Crystal  Space group  Case  Functional  Remark  Result  observed
VNi2Si3  P-4m2  -  DFT (LDA)  -  density of states within about 0.2 eV of the Fermi level 0.709 states/eV per atom  -
hcp Ga  P63/mmc  -  DFT (r2SCAN)  -  volume 18 Å³ per atom  Ga (Cmcm): volume = 18.63 Å³/atom (220 K, diffraction)
NaRb₂AsBr₂Cl₄  I4/mmm  -  DFT (r2SCAN)  -  energy of formation -1.6 eV per atom  -
GaNaPH  P3m1  -  DFT (r2SCAN)  -  energy of formation -0.5 eV per atom  -
ZrNbMoPd  F-43m  -  MACE-MPA-0 (machine-learned potential)  -  bulk modulus 178 GPa  -
InSc₃O  Pm3̄m  -  PET-OMAD-S (machine-learned potential)  without LO-TO splitting  top optical phonon 495 cm⁻¹  -
TiHfTe₆  Pm  -  rVV10  -  volume 29 Å³ per atom  -
ScSr₂SbO₆  C2/m  -  SevenNet-l3i5 (machine-learned potential)  -  energy of formation -2.7 eV per atom  -
Al₂BeTe₃Se  P1  -  OFR2  -  volume 27 Å³ per atom  -
AlMgIr₂  P4/mmm  -  DFT-PBEsol  -  elastic Debye temperature 401.1 K  -
Y₃LaC₈  Immm  -  MACE-MPA-0 (machine-learned potential)  -  volume 15 Å³ per atom  -
Sn₂MgP₂  Cmc2₁  -  optB88-vdW  -  calculated smallest direct gap 0.476 eV  -
Ir₂HfMg  Fm3̄m  -  DFT-PBEsol  -  density of states within about 0.2 eV of the Fermi level 0.095 states/eV per atom; Drude plasma energy (mean over directions) 1.934 eV; resistivity times mean free path, ρλ (mean over directions) 76.72 10⁻¹⁶ Ω m²  -
Sr2CuAuO4  P4/mmm  -  DFT (r2SCAN)  -  volume 15 Å³ per atom  -
TiRuZnSn  I-4m2  -  DFT-PBEsol  -  bulk modulus 162 GPa  -
silicon(IV) selenide (SiSe₂)  I4̄2d  keeping the SiS₂ lattice  DFT (LDA)  -  calculated smallest direct gap 1.767 eV  -
Zr3C2S  P63/mmc  -  DFT-PBEsol  -  density of states within about 0.4 eV of the Fermi level 0.212 states/eV per atom; shear modulus (Hill average) 133.9 GPa; Young's modulus (Hill average) 326.6 GPa; elastic constant C11 357.7 GPa; elastic constant C12 99.02 GPa; elastic constant C13 121.0 GPa  -
PH2F3  Cmcm  -  optB88-vdW  -  calculated band gap 6.4 eV  -
rhombohedral cadmium metastannate  -  under uniaxial strain of +1.5% in the [112̄0] direction, other dimensions fixed  evGW0@r2SCAN  -  calculated band gap 2.5 eV  unstrained CdSnO3 (ilmenite, R-3): band gap = 3.07 eV
Mg2HgZn2Se5  R3m  +1% uniaxial strain along [11-20]  PET-OMat-S+D3(BJ) (machine-learned potential)  -  lowest optical phonon at the zone centre (negative if imaginary) 19.70 cm⁻¹  -
AlIn₂ScN₄  R3m  +2% biaxial (0001) strain at constant perpendicular cell length  DFT (r2SCAN)  -  calculated band gap 1.8 eV  -
Al₂Ga₂As₂PSb  P2  -  DFT (LDA)  doubtful: it includes the strain energy of another functional's geometry  energy of formation -0.3 eV per atom  -
Au₂CuLa  I4/mmm  -  vdW-DF-C09  -  energy of formation -0.4 eV per atom  -
Mg₇CaO₈  P3m1  -  DFT (r2SCAN)  without LO-TO splitting  top optical phonon 590 cm⁻¹  -